DFT results

HfZr2S6 [P-3m1] / PBEsol / ρ 5.554 g/cm3 / nearest-neighbor distance averaged over all atoms 2.530 Å / cell parameter a 4.687 Å / c-axis lattice parameter 8.694 Å / mean bond length between the S site and its 4 nearest neighbours 2.681 Å
trigonal titanium(IV) oxide [P3121] / PBEsol / theoretical bandgap 3.43 eV; vs measured: TiO2 (phase not stated): band gap = 3.0 eV (298 K)
Ge2Ga2S5 [P-3m1] / rev-vdW-DF2 / cell parameter a 3.657 Å / c-axis lattice parameter 15.01 Å / ρ 4.253 g/cm3 / nearest-neighbor distance averaged over all atoms 2.524 Å
hexagonal ordered In0.5Al0.5N [P-6m2] / MACE-MPA-0 (machine-learned potential) / enthalpy of formation -0.33 eV per atom
Mo2ZrSe6, atomically thin sheet / PET-OMAD-S (machine-learned potential) / enthalpy of formation -0.76 eV per atom
trigonal Au2In6Sn [P-3m1], P-3m1 configuration, 33% heteroatomic pairs / PBEsol (remark: doubtful) / D(E) averaged from about 0.4 eV below to about 0.4 eV above EF 0.337 states/eV per atom
monoclinic InPS2Te2 [C2], ε_biax = -3% in the (001) plane / PBE+D3(BJ) / cell parameter a 8.318 Å / c-axis lattice parameter 5.691 Å / ρ 4.552 g/cm3 / nearest-neighbor distance averaged over all atoms 2.308 Å / shortest Te–neighbor distance in the first coordination shell 2.520 Å / largest Te–ligand distance in the first coordination shell 2.771 Å
beta-zirconium chloronitride, ε_biax = -4.5% in the (0001) plane / r2SCAN+D3(BJ) / cell parameter a 3.442 Å / c-axis lattice parameter 28.50 Å / ρ 4.792 g/cm3 / nearest-neighbor distance averaged over all atoms 2.275 Å / shortest N–neighbor distance in the first coordination shell 2.054 Å / largest N–ligand distance in the first coordination shell 2.263 Å; vs measured: unstrained ZrNCl (R-3m): a = 3.605, c = 27.672 Å (single crystal, single-crystal X-ray diffraction)
tetragonal NaLi2CuZrSe4 [P-42m] / PBE / ρ 3.487 g/cm3 / nearest-neighbor distance averaged over all atoms 2.602 Å / cell parameter a 6.413 Å / c-axis lattice parameter 5.878 Å / mean bond length between the Zr site and its 4 nearest neighbours 2.517 Å
rhombohedral Ni2CuSn [R3m], ε_biax = +1% in the (0001) plane / PBEsol / ε⊥ (normal to the (0001) plane) -0.755 %
orthorhombic diindium trioxide [Pbca], +0.75% shear, axes [100] and [001] / PBEsol / lowest zone-center optical phonon frequency (negative if imaginary) 58.80 cm-1
orthorhombic CeZr3O8 [Amm2] / PBE / theoretical lowest direct band-gap energy E_dir 2.112 eV